Computed values

We ran r2SCAN+D3(BJ) on fluorite-type SrCl2 (Fm-3m, cubic) and found that its calculated widest gap in the density of states around EF is 5.948 eV and its calculated energy separation between the highest filled and lowest empty states is 5.948 eV. In experiments on SrCl2 (Fm-3m), the band gap is 7.5 eV.

We ran r2SCAN+rVV10 on an arsenic-for-sulfur substitution in MnS (Cmc2_1, orthorhombic) (1 out of 16) and found that its calculated widest gap in the density of states around EF is 1.331 eV and its calculated energy separation between the highest filled and lowest empty states is 0.390 eV.

When AgAlSe2 (I2_12_12_1, orthorhombic) ((100) biaxial strain, ε∥ = -1.5%) is calculated with DFT (PBE), the calculated widest gap in the density of states around EF is 1.133 eV and the calculated energy separation between the highest filled and lowest empty states is 1.133 eV. Experimentally, unstrained AgAlSe2 (I-42d) has a band gap of 2.55 eV.

When a neutral copper antisite on the tantalum site in sulvanite-type Cu3TaSe4 (P-43m, cubic) (32-atom supercell) is calculated with DFT (PBE), the calculated widest gap in the density of states around EF is 1.152 eV and the calculated energy separation between the highest filled and lowest empty states is 0.000 eV. Experiment gives undoped Cu3TaSe4 (P-43m) a band gap of 2.43 eV (powder, optical absorption).

We ran PBE+D3 on a neutral Li interstitial in MgZnO2 (R-3m) (28-atom cell) and found that its calculated widest gap in the density of states around EF is 2.435 eV and its calculated energy separation between the highest filled and lowest empty states is 0.000 eV. In experiments on Mg0.5Zn0.5O (alloy), the band gap is 4.5 eV (film).

We ran HSE06@PBE on a neutral B-on-P antisite in B6N5P (R3) (48-atom cell) and found that its calculated widest gap in the density of states around EF is 3.120 eV, its calculated energy separation between the highest filled and lowest empty states is 1.338 eV, its net spin magnetic moment per cell is 2 Bohr magnetons and its largest single-site spin moment (m_max) is 0.188 Bohr magnetons.

We ran PBE+D3(BJ) on WSeTe (P6_3mc, hexagonal) and found that its calculated widest gap in the density of states around EF is 0.696 eV and its calculated energy separation between the highest filled and lowest empty states is 0.696 eV.

When In5P4Sb (Cm, monoclinic) is calculated with r2SCAN0, the calculated widest gap in the density of states around EF is 0.420 eV and the calculated energy separation between the highest filled and lowest empty states is 0.420 eV.

When an yttrium-for-zirconium substitution in HfZrO4 (Pc, monoclinic) (1 out of 4) is calculated with r2SCAN meta-GGA, the calculated widest gap in the density of states around EF is 4.498 eV and the calculated energy separation between the highest filled and lowest empty states is 0.000 eV.

We ran r2SCAN meta-GGA on a neutral yttrium self-interstitial in half-Heusler YNiBi (24-atom supercell) and found that its calculated widest gap in the density of states around EF is 0.262 eV and its calculated energy separation between the highest filled and lowest empty states is 0.000 eV.

We ran HSE06 hybrid DFT on a neutral S vacancy (next to 2 Ge and 1 Sn) in a sheet of Sn2GeS2Se4 (27-atom cell) and found that its calculated widest gap in the density of states around EF is 0.984 eV and its calculated energy separation between the highest filled and lowest empty states is 0.984 eV.

We ran HSE06 hybrid DFT on rhombohedral GaF3 and found that its calculated widest gap in the density of states around EF is 7.738 eV and its calculated energy separation between the highest filled and lowest empty states is 7.738 eV. Experiment gives it a band gap of 9.6 eV (rhombohedral).